Calculated properties

[HSE06 hybrid DFT] Cd3Hg2S3Te2 [I-4m2], -1.2% uniaxial strain along [001]: average lateral strain = 0.481 %
[evGW@r2SCAN] C2H4N2S2 [P21/c], at 1 GPa: theoretical E_gap = 4.56 eV
[r2SCAN meta-GGA] Ti2TaMo [P4/mmm], on the lattice of Ti2TaFe: average nearest-neighbor distance = 2.668 angstrom, ⟨d⟩ from the Mo site to its 8 NNs = 2.619 angstrom
[DFT (PBEsol)] Sr3ZnS4 [P4/mmm]: orientationally averaged effective hole mass (harmonic average) = 0.743 m_e, GH = 32.58 GPa, polycrystalline Young's modulus (Hill) = 81.70 GPa, C11 = 94.18 GPa, C12 = 42.12 GPa
[MS1] Zn2IrMgO6 [R3], at 15 GPa: D(E) averaged from about 0.2 eV below to about 0.2 eV above EF = 0.586 states/eV per atom
[r2SCAN meta-GGA] DyBaO6I [P312] (remark: doubtful: the cell isn't fully relaxed): total magnetic moment per atom = 0.56 μB/atom
[PET-OMat-S (machine-learned potential)] InIr2B [Cmcm], +1% uniaxial strain along [010]: volume = 14.1 Å³/atom
[SOGGA] HfN [P-62m]: volume = 12.4 Å³/atom; vs expt.: HfN (Fm-3m): volume = 11.53 Å³/atom (diffraction)
[MACE-MPA-0 (machine-learned potential)] GaZn2PN4 [I-4] (remark: without LO-TO splitting): highest-frequency Γ mode without LO–TO splitting = 830 cm^-1
[SevenNet-l3i5 (machine-learned potential)] Mg2GeO4 [I-42d]: ΔHf = -2.30 eV per atom
[r2SCAN meta-GGA] TaTl2CsSe4 [I-42m]: θD^el = 103.6 K
[rev-vdW-DF2] YOI [R-3m], +2.4% biaxial strain in the (0001) plane, other dimensions held: orientationally averaged effective hole mass (harmonic average) = 0.806 m_e, energy relative to the unstrained structure = 10.98 meV atom⁻¹, average in-plane stress (tensile positive) = 3.031 GPa